Simulation summary

trigonal manganese germanium nitride (P3m1, trigonal) / LDA (remark: not the ground state) / calculated band gap: 0.00 eV [experiment: MnGeN2 (Pna21): band gap = 2.5 eV (powder, diffuse reflectance)]